DFT (LDA) run on MnP-type nickel monogermanide (010), 5.1 Å slab finished: mean distance to the nearest neighbour = 2.283 Å, distance between the film's outermost nuclei = 3.333 Å, shortest distance between two atoms = 2.281 Å
PET-OMAD-S+D3(BJ) (machine-learned potential) run on SC16 gallium monoarsenide (110) [Pa3̄, cubic], 12.2 Å slab finished: surface energy = 1.05 J/m2; vs measured: GaAs (F-43m): surface energy 0.87 J/m² ((110) face, fracture energy, fracture experiments)
DFT-PBEsol run on NbP (niobium monophosphide) [I4₁md, tetragonal], (110) surface, 4.7 Å slab finished: surface energy = 2.31 J/m2
hybrid DFT (HSE06) run on CdZn₃O₄ [P3m1, trigonal] finished: calculated widest gap near the Fermi level = 1.534 eV, calculated gap between filled and empty levels = 1.534 eV; vs measured: CdZn3O4 (alloy, P63mc): band gap 2.46 eV (film, near-band-edge luminescence)
r2SCAN+D3(BJ) run on TaWMoS₆ [P3m1, trigonal], point defect N_S (site 4 of 6), 1 of 24 replaced finished: lattice constant a = 3.212 Å, lattice constant c = 18.27 Å, mean distance from the doped site to its 3 nearest neighbours = 2.009 Å, change in volume per atom = -0.925 %
r2SCAN+D4 run on AlCl3 [C2/m], sheet, 1 layer finished: mean electron mass = 1.34 m_e
SevenNet-l3i5 (machine-learned potential) run on Mg₂TiSiO₆ [R3, rhombohedral], neutral point defect V_Ti, vs. pure elements, 40 atoms/cell finished: defect formation energy = 13.89 eV
DFT-PBE run on Ga₂TeSe, neutral point defect Se_Ga (next to 1 Ga and 3 Te) in a sheet, cell size N_atoms = 64 (remark: doubtful) finished: work function = 4.98 eV
HSE06@PBE run on GaI₃O₉ [P6₃, hexagonal] finished: calculated band gap = 4.89 eV; vs measured: band gap 3.94 eV (powder, optical measurement)
PBE+D3(BJ) run on HfSn2S4Se2 [P3m1], neutral Se vacancy (next to 3 Hf), 36-atom cell, from the pure elements (remark: doubtful) finished: defect formation energy = 3.73 eV
DFT-PBEsol run on RuRhAl₂ [P4/mmm, tetragonal], neutral point defect V_Ru, cell size N_atoms = 32 finished: mean outward shift of the defect site's first shell of neighbours = -0.008 Å, largest shift of a host atom = 0.019 Å
revPBE run on In₂Al₃Ga₅N₁₀ [Pm, monoclinic] (remark: doubtful: it includes the strain energy of another functional's geometry) finished: energy of formation = -0.05 eV/atom
PET-OMAD-S (machine-learned potential) run on PtPdSi (100) [I4̄m2, tetragonal], 4.0 Å slab (remark: doubtful) finished: surface energy = 1.60 J/m2
DFT (r2SCAN) run on rutile titanium(IV) oxide (100) [P4₂/mnm, tetragonal], 6.9 Å slab finished: calculated band gap = 2.56 eV; vs measured: bulk TiO2 (rutile, P42/mnm): band gap 3.0 eV (direct)
DFT-PBE run on CoAl (cobalt monoaluminide), (110)-oriented slab, ~8 Å thick, outermost Al replaced by B finished: work function = 4.67 eV
SCAN run on NaCl-type stannous selenide (001), 6.0 Å slab finished: surface energy = 0.11 J/m2
revPBE run on GaAl₃N₃P (112̄0) [P3m1, trigonal], 6.6 Å slab finished: ionization energy = 4.81 eV
revPBE run on TaPtSi2 [Pmn21], (100) surface, 5.2 Å film finished: density of states within about 0.2 eV of the Fermi level = 0.518 states/eV per atom
DFT (r2SCAN) run on CaMg₂Bi₂ (0001) [P3̄m1, trigonal], 15.2 Å slab finished: electron affinity = 2.69 eV
DFT-PBEsol run on diamond cubic elemental silicon [Fd3̄m, cubic] finished: volume = 20.1 Å³/atom; vs measured: volume 20.02 Å³/atom (298 K, diffraction)
PBE+D3(BJ) run on In₂TeSe [R3m, rhombohedral] finished: volume = 31.9 Å³/atom
hybrid DFT (HSE06) run on NaSbO₂ (sodium metaantimonite) [C2/c, monoclinic] finished: calculated band gap = 2.42 eV
DFT-PBE run on InGaAlN₃ [Cm, monoclinic] finished: calculated widest gap near the Fermi level = 0.955 eV, calculated gap between filled and empty levels = 0.955 eV
DFT-PBE run on α-sodium aluminum dioxide, point defect Ge_Al, 1 of 16 replaced (remark: doubtful: it includes the strain energy of another functional's geometry) finished: substitution energy = 5.75 eV
DFT-PBE run on alpha-CdSO4 [Pmn21], Cu substituting for Cd, 1 in 4 finished: substitution energy = 2.39 eV
PBE+D3(BJ) run on HfTe₂ (hafnium(IV) telluride) [P3̄m1, trigonal] finished: volume = 28.5 Å³/atom
PW91 run on MoPb2 [P6222], (0001) surface, 7.6 Å film finished: work function = 3.50 eV
DFT-PBEsol run on Ge₉Sn₂Si [Cm, monoclinic] finished: energy of formation = 0.05 eV/atom
revPBE run on cadmium germanium diphosphide chalcopyrite (110), 4.0 Å slab (remark: doubtful: it includes the strain energy of another functional's geometry) finished: surface energy = 0.42 J/m2
PET-OMat-S (machine-learned potential) run on In₅P₂As₃ [Imm2, orthorhombic] finished: transverse speed of sound in a polycrystal = 2.369 km/s, elastic Debye temperature = 257.5 K
DFT-PBE run on LaIn3 [Pm-3m], neutral In vacancy, 32-atom cell finished: density of states within about 0.4 eV of the Fermi level = 0.535 states/eV per atom
DFT-PBEsol run on Cd4S3Se [P3m1], Au substituting for Cd (site 4 of 4), 6.25% Au finished: lattice constant a = 4.141 Å, lattice constant c = 13.60 Å, change in volume per atom = -0.712 %